Computed values

GePt5 [C2/m], (110) surface plane, thickness t = 13.4 Å | GGA-PBEsol | density of states within about 0.2 eV of the Fermi energy: 0.898 states/eV per atom
Hf2Se3TaTe3 [P3m1], neutral tellurium monovacancy (VTe) (site 1 of 3), supercell of 36 atoms | HSE06+D3(BJ) | density of states within about 0.4 eV of the Fermi energy: 0.345 states/eV per atom
HfZrAsP [P-6m2], neutral Hf vacancy, 32-atom cell, from the pure elements | HSE (remark: doubtful: it includes the strain energy of another functional's geometry) | energy of formation: 3.58 eV
Ni3Si2Y [P6/mmm] | HSE (remark: doubtful: the cells may be in different spin or electronic states, so their differences needn't come from the stated change) | mean atomic volume: 13.7 Å3/atom
GaMg2MnN4 [Pmn2_1], (110) surface plane, thickness t = 8.5 Å | GGA-PBEsol | surface energy σ: 1.29 J/m²
HfPtSi [Pnma] | HSE | mean atomic volume: 16.0 Å3/atom [measured: volume 15.91 Å³/atom (diffraction)]
CsF7Sc2 [Cmmm], substitutional titanium on the scandium site (TiSc), substituted fraction x = 1/8 | HSE | cell length a: 6.507 angstrom | b-axis length: 11.18 angstrom | length of lattice vector c: 4.110 angstrom | average nearest-neighbor distance at the 7-coordinate dopant site: 2.066 angstrom | lattice volume change on a per-atom basis: -0.496 %
indium(III) sulfide (In2S3) [Pbam], atomically thin sheet, number of layers: 2 | r2SCAN+D3(BJ) | CBM effective mass: 0.27 m_0
ordered In0.875Al0.125P0.25Sb0.75 [Pm], substitutional magnesium on the indium site (MgIn) (site 3 of 7), substituted fraction x = 1/14 | r²SCAN | cell length a: 8.988 angstrom | b-axis length: 4.423 angstrom | length of lattice vector c: 12.77 angstrom | average nearest-neighbor distance at the 4-coordinate dopant site: 2.745 angstrom | lattice volume change on a per-atom basis: -0.680 %
InNOZn [Pca2_1], (100) surface plane, thickness t = 11.7 Å | SOGGA | calculated lowest direct bandgap: 0.466 eV
P2RuSc6 [P-62m], (10-10) surface plane, thickness t = 6.2 Å | HSE (remark: doubtful: it includes the strain energy of another functional's geometry) | surface energy σ: 0.94 J/m²
AgPdSr2 [P2_1/m], neutral palladium monovacancy (VPd), supercell of 32 atoms | GGA-PBEsol | density of states within about 0.4 eV of the Fermi energy: 0.501 states/eV per atom
Al2N4ScY [R3m], (11-20) surface plane, thickness t = 6.2 Å | HISS (remark: doubtful: it includes the strain energy of another functional's geometry) | surface energy σ: 2.14 J/m²
AtBaH [P4/nmm], neutral native barium interstitial (Ba_{i}), relative to the pure elements, supercell of 24 atoms | GGA-PBEsol (remark: doubtful) | energy of formation: 4.23 eV
Te4VZr, substitutional arsenic on the tellurium site (As_{Te}) (next to 1 V and 2 Zr) in a sheet, substituted fraction x = 1/24 | r²SCAN | density of states within about 0.4 eV of the Fermi energy: 0.469 states/eV per atom | spin polarisation in the vicinity of the Fermi level: 53.96 % | net spin magnetic moment per cell: 9.145 μ_B | max. atomic spin moment ms: 1.905 μ_B
SnTe8TiZr2 [P2/m] | r2SCAN+D3(BJ) | mean atomic volume: 30.7 Å3/atom